LaNiSn (Pnma): theory against experiment

Band gap. Calculations give 0.00 eV with DFT (r2SCAN), 0.00 eV with DFT-PBEsol and 0.00 eV with r2SCAN+rVV10. Experiment gives 0 eV (a metal, no gap).